{"formula": "hexagonal cadmium sulfide", "case": "-0.8% uniaxial strain along [11-20]", "experimental value": "unstrained CdS (P63mc): volume 25.12 Å³/atom (diffraction)", "xc": "Stillinger-Weber (force field)", "volume [Å³/atom]": 24.7}
{"formula": "ordered MgSe0.25Te0.75", "sg": "#121", "xc": "PBEsol", "volume [Å³/atom]": 31.4}
{"formula": "Be2TaScGa2", "sg": "P-3m1", "case": "at 4 GPa", "xc": "MACE-MPA-0 (machine-learned potential)", "volume [Å³/atom]": 13.8}
{"formula": "intermetallic CoPtPdNi", "sg": "#6", "case": "+1% biaxial strain in the (001) plane", "xc": "EAM (force field)", "volume [Å³/atom]": 12.9}